[TPSS] TiTe [Pnma]: density of states within about 0.2 eV of the Fermi energy = 0.723 states/eV per atom
[DFT (PBEsol)] AlPd6Ta [P4/mmm, no. 123]: lattice parameter along the a axis = 3.883 Å, unit-cell parameter c = 7.746 Å, mass per unit volume = 12.03 g/cm³, mean nearest-neighbour distance = 2.735 Å
[rev-vdW-DF2] V2Sr3O8 [R-3m, no. 166]: cell volume per atom = 14.2 Å³ per atom; vs measured: volume = 14.10 Å³/atom (diffraction)
[DFT (PBEsol)] Zn3Mg4O7 [I4/mmm, no. 139]: formation energy per atom = -2.21 eV per atom
[DFT (r2SCAN)] In2MgSe3S [P1, no. 1]: static dielectric constant κ = 8.7
[DFT (r2SCAN)] Pb2SnCGe2 [I-4m2, no. 119]: elastic stiffness c33 = 80.47 GPa, elastic stiffness c44 = 35.42 GPa, VRH Poisson's ratio = 0.297, polycrystalline longitudinal elastic wave velocity vl = 3.544 km s⁻¹, vt (polycrystal) = 1.906 km s⁻¹, Debye temperature derived from elastic moduli = 213.1 K
[DFT (LDA)] Pd5Sr [P6/mmm, no. 191]: density of states within about 0.4 eV of the Fermi energy = 0.875 states/eV per atom
[DFT (PBEsol)] Al4NiCuIr2 [C222, no. 21]: density of states within about 0.2 eV of the Fermi energy = 0.353 states/eV per atom, VRH shear modulus G = 95.82 GPa, modulus of elasticity (Hill average) = 246.9 GPa, VRH Poisson's ratio = 0.288, polycrystalline longitudinal elastic wave velocity vl = 5.743 km s⁻¹, vt (polycrystal) = 3.133 km s⁻¹
[hybrid DFT (HSE06)] Ru3Nb2La [P4/mmm, no. 123], +2.4% equibiaxial strain in (100): density of states within about 0.2 eV of the Fermi energy = 0.534 states/eV per atom, strain energy = 22.77 meV atom⁻¹, average of the two in-plane principal stresses (tension taken as positive) = 8.168 GPa
[MS-B86bl] ZrRu2Si [Fm-3m]: theoretical bandgap energy = 0.53 eV
[DFT (r2SCAN)] CuCdSn2Sb4 [I-4]: density of states within about 0.2 eV of the Fermi energy = 0.388 states/eV per atom
[SevenNet-0 (machine-learned potential)] Zn4MoTi [F-43m, no. 216]: bulk modulus B0 = 130 GPa
[DFT (PBEsol)] InRu3Zr2 [P4/mmm, no. 123]: basal-plane ρλ = 15.50 10⁻¹⁶ Ω m², out-of-plane (c-axis) ρλ product = 11.81 10⁻¹⁶ Ω m², VRH Poisson's ratio = 0.302, polycrystalline longitudinal elastic wave velocity vl = 5.584 km s⁻¹, vt (polycrystal) = 2.971 km s⁻¹, Debye temperature derived from elastic moduli = 387.0 K
[DFT (r2SCAN)] CoTa4Ge [I422, no. 97]: density of states within about 0.4 eV of the Fermi energy = 0.783 states/eV per atom, highest zone-center phonon frequency of the computed cell = 290.7 cm^-1
[r2SCAN+rVV10] AlCuMo [Fmmm, no. 69]: cell volume per atom = 14.0 Å³ per atom
[OFR2] AlRh2Si2 [P-3m1, no. 164]: cell volume per atom = 14.3 Å³ per atom